Computed values

hexagonal WS2 (space group P63/mmc, #194), isolated sheet, 4 layers | PBE0@PBE | E_vac − E_CBM 3.46 eV [observed: WS2 (R3m): electron affinity 3.62 eV (film, 1 layer, inverse photoemission with UPS)]
Ti2VCN2 (space group P3m1), (11-20) surface, 8.9 Å film | DFT-PBEsol | ⟨d_NN⟩ 1.992 Å | extent of the slab's atomic coordinates along the surface normal 7.487 Å | minimum interatomic distance 1.888 Å
trigonal CuInTe2 (space group P3m1, #156) | PET-MAD-S 1.6 (machine-learned potential) | cell volume per atom 30.2 Å^3/atom [observed: CuInTe2 (I-42d): volume 29.33 Å³/atom (diffraction)]
Li4CuAgAu2O4 (space group Fmm2) | DFT-PBE (remark: doubtful: it includes the strain energy of another functional's geometry) | mixing energy relative to Li2AgAuO2 and Li2CuAuO2 in the Fmmm structure 7.642 meV atom⁻¹
monoclinic NbW2S4Se2 (space group Cm, #8), Br replacing S (BrS) (site 3 of 4), 1 in 12 | PBE+D3(BJ) | substitution energy E_sub 0.57 eV
monoclinic Pd3PtGe2Si2 (space group Pm, #6) | MACE-MPA-0 (machine-learned potential) | cell volume per atom 15.7 Å^3/atom
orthorhombic Be2ZnF6 (space group C222, #21) | DFT-PBEsol | cell volume per atom 15.0 Å^3/atom
W2MoS5Se (space group Cm), sheet, 2 layers | DFT-PBE | computed smallest direct gap 1.593 eV
orthorhombic Ni3Sn (space group Pmmn, #59), (100) surface, 8.6 Å film | DFT-PBE | work function 4.71 eV
fcc In, (311) surface, 9.7 Å film | DFT-PBE (remark: doubtful: it includes the strain energy of another functional's geometry) | surface energy 0.28 J/m^2 [observed: In (I4/mmm): mean surface energy 0.63 J/m² (generally measured just below melting point)]
Mo2SeTe3 (space group P21/m), neutral Se vacancy, 24-atom cell | r2SCAN+D3(BJ) | DOS within ~0.4 eV of E_F 0.366 states/eV per atom
monoclinic Na3BiO4 (space group P2/c, #13), neutral vacancy on the Na sublattice (VNa) (site 3 of 3), 32-atom cell, from the pure elements | DFT (LDA) (remark: doubtful: it includes the strain energy of another functional's geometry) | defect formation enthalpy ΔH_f 4.63 eV
AlSb, (110) surface, 4.4 Å film | PBEsol+D3(BJ) | VBM depth below vacuum 5.20 eV [observed: ionisation energy 5.22 eV (single crystal, (110) face, 2e+17 carriers per cm³, 300 K, p-type, photoemission threshold)]
HfZr2N3 (space group P-3m1), (10-10) surface, 11.2 Å film | vdW-DF2 (remark: doubtful: it includes the strain energy of another functional's geometry) | surface energy 2.17 J/m^2
orthorhombic Si2N2O (space group Cmc21, #36) | HSE06@PBE | computed band gap 6.50 eV
rhombohedral YSc3InN5 (space group R3m, #160), O replacing N (ON) (site 5 of 5), 1 in 20 | DFT-PBE | lattice parameter a 3.281 Å | lattice parameter c 39.92 Å | average bond length at the dopant site (6 nearest neighbors) 2.334 Å | relative variation of the volume per atom -0.239 %
trigonal ordered In0.75Ga0.25Se (space group P3m1, #156), S replacing Se (SSe) (site 3 of 4), 1 in 16 | PBE+D3 | computed largest gap near E_F 0.452 eV | computed energy gap between occupied and unoccupied states 0.452 eV
rhombohedral ordered SnS0.5Te0.5 (space group R-3m, #166), (11-20) surface, 8.5 Å film | DFT-HSE06 | VBM depth below vacuum 4.74 eV
rhombohedral ordered Hf0.5Zr0.5C (space group R-3m, #166), (10-10) surface, 5.7 Å film | DFT-PBE | work function 3.61 eV
rhombohedral SnZnS2 (space group R3m, #160), isolated sheet, 4 layers | PBE0@PBE (remark: doubtful) | VBM depth below vacuum 5.36 eV
tetragonal Co2HfSi2 (space group I4/mmm, #139), (100) surface, 7.4 Å film | DFT (LDA) (remark: doubtful: it includes the strain energy of another functional's geometry) | surface energy 3.01 J/m^2
tetragonal Fe2AsI (space group P4mm, #99), isolated sheet, 1 layer | rev-vdW-DF2 | DOS within ~0.2 eV of E_F 0.687 states/eV per atom | spin polarization around the Fermi energy 17.86 % | largest atomic spin magnetic moment 2.329 Bohr magnetons
triclinic Ti2NbAl9 (space group P-1, #2), neutral vacancy on the Al sublattice (VAl) (site 2 of 4), 24-atom cell, from the pure elements | PET-OMAD-S (machine-learned potential) | defect formation enthalpy ΔH_f 2.41 eV
layered Li2MnO3 (space group C2/m) | revPBE | largest atomic spin magnetic moment 2.630 Bohr magnetons [observed: ordered moment 2.296 μB (single crystal, for Mn, 10 K, single-crystal neutron diffraction)]